When neutral $\mathrm{Mg_{i}}$ in monoclinic magnesium cadmium zinc oxide MgCdZn$_{2}$O$_{4}$ (space group Pm) (periodic cell with 32 atoms) is calculated with GGA-PBEsol, the calculated widest band gap in the vicinity of the Fermi level is 1.087 eV and the calculated energy gap between occupied and unoccupied states is 1.087 eV.

When CsCl-type BrCs (space group Pm$\bar{3}$m) is calculated with r²SCAN, the incompressibility is 16 GPa. In the lab, BrCs (Pm-3m) shows a bulk modulus of 15.6 GPa (adiabatic).

When a (110)-oriented film of magnesium silicide Mg$_{2}$Si (thickness: approx. 11 Å) is calculated with PW91, the calculated bandgap is 0.27 eV.

We ran SCAN on neutral $\mathrm{V_{Nb}}$ in L12 NbZn$_{3}$ (periodic cell with 32 atoms) and found that its density of states within about 0.4 eV of the Fermi energy is 0.357 states/eV per atom.

When the tetragonal Mn-Zn-Al compound Mn$_{2}$ZnAl (110) surface (space group P4/mmm) (5.8 Å thin film) is calculated with GGA-PBEsol, the net spin moment is 1.41 Bohr magnetons per atom.

When neutral $\mathrm{V_{Al}}$ in beta-AlLi (periodic cell with 32 atoms) is calculated with optB88-vdW, the density of states within about 0.4 eV of the Fermi energy is 0.184 states/eV per atom.

We ran PBE+D3(BJ) on neutral $\mathrm{V_{Te}}$ (site 1 of 4) in trigonal zirconium tin telluride ZrSnTe$_{4}$ (space group P3m1) (periodic cell with 24 atoms) and found that its density of states within about 0.4 eV of the Fermi energy is 0.583 states/eV per atom.

We ran GGA-PBEsol on the (010) surface of Al3NPSb (space group Cm) (3.6 Å film) and found that its E$_{surf}$ is 0.54 J m⁻².

We ran GGA-PBE on neutral $\mathrm{V_{Ru}}$ (next to 1 Ge, 6 Ru and 6 Si) in rhombohedral GeRu$_{4}$Si$_{3}$ (space group R3) (32-atom supercell, referenced to the pure elements) (remark: doubtful: it includes the strain energy of another functional's geometry) and found that its formation energy is 1.20 eV.

When neutral $\mathrm{V_{Hf}}$ (site 1 of 2) in orthorhombic hafnium zirconium oxide Hf$_{3}$ZrO$_{8}$ (space group Pmm2) (periodic cell with 24 atoms) is calculated with GGA-PBE (remark: doubtful: the moment doesn't fit the electron count, so bands are partly filled on this k-mesh), the cell spin magnetic moment is 3.079 Bohr magnetons and the highest spin moment of any atom is 0.640 Bohr magnetons.

When the cubic GeNiSi (110) surface (space group F$\bar{4}$3m) (9.8 Å thin film) is calculated with GGA-PBE, the density of states within about 0.2 eV of the Fermi energy is 0.350 states/eV per atom.

When an ultrathin sheet of S$_{4}$SeSn$_{2}$Te$_{3}$Ti$_{2}$ is calculated with GGA-PBE (remark: doubtful), the work function is 5.43 eV.

When rhombohedral S$_{3}$Se$_{2}$Zn$_{5}$ (space group R3m) is calculated with GGA-PBEsol, the calculated smallest direct gap is 1.472 eV.

We ran PBE+D3(BJ) on a sheet of NbMoS4 (space group Cm) (1 layer) and found that its E$_{form}$ is -0.97 eV atom⁻¹.

We ran RPBE on the (10-10) surface of wurtzite GaN (space group P63mc) (8.3 Å film) and found that its electron affinity χ is 3.78 eV. In the lab, the (10-10) surface of GaN (P63mc) shows an electron affinity of 4.06 eV ((10-10) face, scanning tunnelling spectroscopy in vacuum).

We ran GGA-PBEsol on the (010) surface of CoPtGeSi (space group Pmc21) (18.1 Å film) and found that its E$_{surf}$ is 2.01 J m⁻².

We ran r²SCAN+rVV10 on a (110)-oriented film of indium arsenide InAs (thickness ≈ 9 Å, Sb substituted for the outermost As) and found that its electron affinity χ is 3.79 eV.

We ran GGA-PBE on the C54-Si$_{2}$Ti (100) surface (3.6 Å thin film) and found that its work function is 3.92 eV. When Si2Ti (Fddd) is measured, the work function is 4 eV.

When the rhombohedral As$_{4}$In$_{5}$P (11$\bar{2}$0) surface (space group R3m) (4.3 Å thin film) is calculated with SevenNet-l3i5 (machine-learned potential), the E$_{surf}$ is 0.39 J m⁻².

When the monoclinic calcium magnesium oxide CaMgO$_{4}$ (001) surface (space group P2$_{1}$/c) (5.2 Å thin film) is calculated with GGA-PBEsol, the calculated smallest direct gap is 3.238 eV.

We ran LDA on trigonal As$_{2}$Ge$_{2}$Te$_{5}$ (space group P$\bar{3}$m1) and found that its calculated widest band gap in the vicinity of the Fermi level is 0.306 eV and its calculated energy gap between occupied and unoccupied states is 0.306 eV.

When the wurtzite HgTe (10$\bar{1}$0) surface (15.9 Å thin film) is calculated with GGA-PBE, the electron affinity χ is 4.59 eV. When HgTe (F-43m) is measured, the electron affinity is 5.5 eV.

We ran GGA-PBEsol on trigonal gallium aluminum antimonide GaAl$_{2}$Sb$_{3}$ (space group P3m1) and found that its calculated bandgap is 0.50 eV.

We ran TPSS on a (11$\bar{2}$0)-oriented film of potassium platinum carbide K$_{2}$PtC$_{2}$ (approximately 10 Å thick, indexed in the ordered unit cell, with Cs on the outermost K sites) and found that its VBM depth below vacuum is 1.74 eV.

When $\mathrm{Li_{Zn}}$ (3-fold site) in rhombohedral GeO$_{6}$SnZn$_{2}$ (space group R3) (25% Li doping) is calculated with mBJ, the cell spin magnetic moment is 1 Bohr magnetons and the highest spin moment of any atom is 0.123 Bohr magnetons.

When the monoclinic AlAs$_{2}$B (110) surface (space group C2/m) (7.0 Å thin film) is calculated with LDA (remark: doubtful: it includes the strain energy of another functional's geometry), the E$_{surf}$ is 1.15 J m⁻².

We ran GGA-PBE on the hexagonal indium copper antimonide InCu$_{2}$Sb (11$\bar{2}$0) surface (space group P$\bar{6}$m2) (8.4 Å thin film) and found that its ⟨d$_{NN}$⟩ is 2.607 Å, its distance between the top and bottom atomic planes of the slab is 6.459 Å and its minimum atomic pair distance r$_{min}$ is 2.490 Å.

When the hexagonal Ni-Ag compound NiAg (11$\bar{2}$0) surface (space group P$\bar{6}$m2) (9.6 Å thin film) is calculated with revPBE, the calculated bandgap is 0.00 eV.

When hexagonal cobalt silicide Co$_{3}$Si (space group P6$_{3}$/mmc) is calculated with LDA, the density of states within about 0.2 eV of the Fermi energy is 1.202 states/eV per atom, the highest spin moment of any atom is 0.000 Bohr magnetons and the spin polarization near E$_{F}$ is -62.12 %.

When the rhombohedral Zr-Ta compound Zr$_{2}$Ta$_{3}$ (0001) surface (space group R$\bar{3}$m) (4.9 Å thin film) is calculated with GGA-PBEsol, the work function is 3.22 eV.

We ran PET-OMat-S (machine-learned potential) on the B1 PbS (001) surface (8.8 Å thin film) and found that its E$_{surf}$ is 0.24 J m⁻².

When $\mathrm{Ti_{Ge}}$ in rutile GeO$_{2}$ (space group P4$_{2}$/mnm) (substituted fraction x = 1/8) is calculated with LDA (remark: doubtful: it includes the strain energy of another functional's geometry), the energy of substitution is -4.50 eV.